Calculated properties

Cu4 Ga2 Ti3 in P6̄2m, #189
functional: r2SCAN
e-ph resistivity at 300 K (I ∥ ab): 84.19 uOhm cm
c-axis resistivity due to electron-phonon scattering at 300 K: 26.25 uOhm cm
λ_ep: 0.287
electron mean free path (EMFP) at 300 K: 5.082 nm

Fe5 Ti1 in Cmmm, #65
functional: AM05
remark: doubtful
computed bandgap: 0.00 eV

Mg4CuAl in I422
functional: r2SCAN
cell volume per atom: 19.3 Å³ per atom

Ag1 At4 In1 in I4̄, #82, (001) in-plane biaxial strain of +1.6%, no out-of-plane cell relaxation
functional: r²SCAN0+SOC
computed bandgap: 2.16 eV

Cu2 Sb2 Sn1 in R3̄m, #166
functional: PBEsol
cell volume per atom: 20.6 Å³ per atom

ordered K₀.₅Li₂.₅Bi in P3m1, #156
functional: HSE06
remark: without LO-TO splitting
highest-frequency Γ mode without LO–TO splitting: 427 cm⁻¹

As4 Cd2 Ge1 Sn1 in I4̄, #82
functional: HSE06
computed minimum direct band gap: 0.337 eV

lithium oxide in Fm3̄m, #225
functional: LDA
computed bandgap: 4.98 eV
measured: band gap 8.0 eV

ZrSiC2 in P3m1
functional: PET-OMat-S+D3(BJ) (machine-learned potential)
remark: without LO-TO splitting
highest-frequency Γ mode without LO–TO splitting: 781 cm⁻¹

Cs1 Li2 Mg2 O4 Rb1 in Cm, #8
functional: MACE-MPA-0+D3(BJ) (machine-learned potential)
θ_D^el: 305.2 K

Fe3 Mn4 Ni1 in Fmm2, #42
functional: MEAM (force field)
shear sound speed (polycrystalline): 2.387 km s⁻¹
θ_D^el: 349.7 K

Al1 C1 Ta1 Zr1 in P6̄m2, #187
functional: PBEsol
lowest zone-centre optic mode frequency (negative when imaginary): 65.55 cm⁻¹
e-ph resistivity at 300 K (I ∥ ab): 30.90 uOhm cm
c-axis resistivity due to electron-phonon scattering at 300 K: 46.35 uOhm cm
λ_ep: 0.412
electron mean free path (EMFP) at 300 K: 6.179 nm

N3 P5 Sn4 in R3, #146
functional: LDA
remark: doubtful: it includes the strain energy of another functional's geometry
mixing energy relative to SnN₂ and SnP₂ in the Pa3̄ structure: 69.39 meV atom⁻¹

zinc-blende gallium nitride, (110) in-plane biaxial strain of +2.4%, no out-of-plane cell relaxation
functional: LDA
strain energy per atom: 17.99 meV atom⁻¹
mean biaxial stress (tension positive): 10.24 GPa

As6 Ga7 N1 in R3m, #160
functional: PBEsol
cell volume per atom: 21.0 Å³ per atom

ZrSi in Fm-3m
functional: WC
mean density of states in a window of roughly ±0.2 eV centred on E_F: 0.255 states/eV per atom
mean carrier speed at the Fermi energy: 4.379 10⁵ m/s

VTaCSe2 in P3m1
functional: LDA
mean density of states in a window of roughly ±0.2 eV centred on E_F: 0.226 states/eV per atom

Cs4 Si1 Sn1 Zn2 in Amm2, #38
functional: OFR2
computed minimum direct band gap: 0.578 eV

Ag2 Ba1 Se2 in I4/mmm, #139, constrained to the BaAg₂S₂ lattice
functional: HSE06
computed bandgap: 1.76 eV

Ca1 Cs2 I4 in I4/mmm, #139, biaxially strained by +0.8% in the (001) plane
functional: PBEsol+SOC
computed minimum direct band gap: 3.484 eV

Ga1 In1 N6 Y4 in Cm, #8
functional: PBEsol
hole effective mass m_h* harmonically averaged over directions: 0.475 m_e
G_H: 45.40 GPa
polycrystalline Young's modulus (Hill): 122.2 GPa
Hill-averaged Poisson ratio: 0.345
aggregate compressional wave velocity V_P: 5.889 km s⁻¹

Cu2Sc2SeSTe2 in C2
functional: r2SCAN
average distance from the Sc site to its 4 nearest neighbors: 2.769 Å

Al2 Ca1 Se1 Te3 in P1, #1
functional: HISS+SOC
remark: doubtful: the cells may differ in a second way, such as a distortion that only some of them made, so their differences needn't come from the stated change
computed bandgap: 3.54 eV

Be1 Pb2 Sn1 Te4 in P2/m, #10
functional: PBEsol
lowest zone-centre optic mode frequency (negative when imaginary): -178.5 cm⁻¹

Ag5 La1 in F4̄3m, #216
functional: PET-OMat-S (machine-learned potential)
cell volume per atom: 20.9 Å³ per atom

F6 Mo1 Sr1 in I4/m, #87, +1% strain applied along the [110] axis
functional: MACE-MPA-0 (machine-learned potential)
remark: without LO-TO splitting
highest-frequency Γ mode without LO–TO splitting: 582 cm⁻¹

Ba2CdAl2O6 in C2/m
functional: PBEsol
remark: doubtful
hole effective mass m_h* harmonically averaged over directions: 1.476 m_e

B1 Co1 Pt1 Y2 in P4/mmm, #123
functional: LDA
mean density of states in a window of roughly ±0.4 eV centred on E_F: 0.677 states/eV per atom

ordered Ta₂.₅Nb₁.₅Au in Amm2, #38
functional: r²SCAN+SOC
computed bandgap: 0.00 eV

Al2 Ca1 P2 in R3̄m, #166
functional: rSCAN
remark: doubtful: it includes the strain energy of another functional's geometry
E_f: -0.89 eV per atom

Be2 Ga1 Li1 Se4 in I4̄2m, #121
functional: LDA
CBM effective mass: 0.45 m_e

Br6 Cs2 Fr1 I3 in C2/m, #12
functional: r²SCAN+D4
remark: doubtful: it includes the strain energy of another functional's geometry
E_f: -1.33 eV per atom